First-principles data

PBE+D3(BJ) run on fcc Au, external pressure of 12 GPa finished: density of states within about 0.2 eV of the Fermi level = 0.273 states/eV per atom, mean Fermi velocity = 13.72 10⁵ m/s
PET-OMAD-S (machine-learned potential) run on Ga4In3P7 in #160 finished: energy of formation = -0.29 eV/atom
PET-OMAD-S (machine-learned potential) run on Cd6S3Se2Te in #157, uniaxial strain ∥ [1-100]: +1.5% finished: volume = 27.4 Å³/atom
PBE run on Ni3IrFe2B6 in #38 (remark: doubtful: it includes the strain energy of another functional's geometry) finished: energy of formation = -0.28 eV/atom
vdW-DF-cx run on fluorite-type Ga2Pt, -0.8% (001) biaxial strain (remark: without LO-TO splitting) finished: top optical phonon = 167 cm-1
PBE run on ordered Hf0.5Zr0.5O2 in #65 (remark: doubtful: it includes the strain energy of another functional's geometry) finished: energy of formation = -3.42 eV/atom
PBEsol run on ZrTa in P-3m1 finished: lattice constant a = 2.946 Å, lattice constant c = 10.56 Å, density = 11.38 g/cm³, mean distance to the nearest neighbour = 2.946 Å, shortest distance from Ta to another atom = 2.946 Å
r2SCAN run on NiCoRuSi6 in #107, external pressure of 4.5 GPa finished: volume = 13.1 Å³/atom
MACE-MPA-0 (machine-learned potential) run on ordered ZnS0.5Se0.5 in #8, +1% (100) biaxial strain finished: energy relative to the unstrained cell = 1.777 meV/atom, mean in-plane stress, positive in tension = 1.277 GPa
HSE06@PBE run on cubic perovskite CsCdF3 in Pm-3m, +2% biaxial strain in the (001) plane finished: calculated band gap = 5.21 eV
PBEsol run on trigonal NbLiO3, uniaxial strain ∥ [1-100]: -1% (remark: without LO-TO splitting) finished: top optical phonon = 877 cm-1; vs lab value: unstrained NbLiO3 (R-3): highest zone-centre phonon 738 cm⁻¹ (powder, Raman scattering)
PBE run on PNbS4 in #82, +2% biaxial strain parallel to (001), zero out-of-plane strain finished: lowest optical phonon at the zone centre (negative if imaginary) = 91.12 cm⁻¹